Simulation summary

PET-OMat-S (machine-learned potential) gives ordered NiGe0.375Si0.625 [Cm] (remark: without LO-TO splitting) a highest Γ-point phonon frequency of 384 cm⁻¹.

rigid-ion Morse (force field) predicts that TiGeO4 [F-43m] (at 4.5 GPa) (remark: without LO-TO splitting) has a highest Γ-point phonon frequency of 1110 cm⁻¹.

GGA-PBEsol predicts that RuAl2 [I4/mmm] (-1.5% uniaxial strain parallel to [100]) (remark: without LO-TO splitting) has a highest Γ-point phonon frequency of 452 cm⁻¹.

WC predicts that layered LiNbO2 (+0.5% (0001) biaxial strain) (remark: without LO-TO splitting) has a highest Γ-point phonon frequency of 695 cm⁻¹.

LDA gives TiTaCo6 [P4/mmm] (remark: without LO-TO splitting) a highest Γ-point phonon frequency of 294 cm⁻¹.

GGA-PBEsol gives CdZn2O3 [Imm2] (under biaxial strain of +1.5% in the (001) plane, other dimensions fixed) (remark: without LO-TO splitting) a highest Γ-point phonon frequency of 504 cm⁻¹.

GGA-PBEsol predicts that rock-salt RbCl [Fm-3m] (+3% biaxial strain in the (001) plane) (remark: without LO-TO splitting) has a highest Γ-point phonon frequency of 125 cm⁻¹. As measured, RbCl (Fm-3m) has a highest zone-centre phonon of 118 cm⁻¹ (film, far-infrared transmission).

optB86b-vdW predicts that LiPb [Fd-3m] (remark: without LO-TO splitting) has a highest Γ-point phonon frequency of 213 cm⁻¹.

r²SCAN predicts that TiWC [P3m1] (remark: without LO-TO splitting) has a highest Γ-point phonon frequency of 677 cm⁻¹.

PET-OMat-S (machine-learned potential) predicts that ScGa2N3 [P3m1] (remark: without LO-TO splitting) has a highest Γ-point phonon frequency of 663 cm⁻¹.

PET-MAD-S 1.6 (machine-learned potential) predicts that ZrSi3C2Ge2 [P3m1] (remark: without LO-TO splitting) has a highest Γ-point phonon frequency of 839 cm⁻¹.

GGA-PBEsol gives ordered Ga0.5Al0.5N [P3m1] (-1.5% axial strain along [1-100] at fixed cross-section) (remark: without LO-TO splitting) a highest Γ-point phonon frequency of 711 cm⁻¹.

PET-OMat-S (machine-learned potential) gives La3YSc4O12 [Im-3m] (remark: without LO-TO splitting) a highest Γ-point phonon frequency of 790 cm⁻¹.

GFN1-xTB (tight binding) gives Ga4P2AsSb [Cm] (remark: without LO-TO splitting) a highest Γ-point phonon frequency of 315 cm⁻¹.

PET-OMat-S (machine-learned potential) predicts that Ta2IrAl [Pmmm] (remark: without LO-TO splitting) has a highest Γ-point phonon frequency of 318 cm⁻¹.

r²SCAN gives Zr2Ag [I4/mmm] (remark: without LO-TO splitting) a highest Γ-point phonon frequency of 203 cm⁻¹.